DFT results

chalcopyrite CuInS2
functional: r2SCAN
remark: without LO-TO splitting
top zone-centre optical mode: 319 cm^-1
lab value: highest zone-centre phonon = 328 cm⁻¹ (infrared spectroscopy)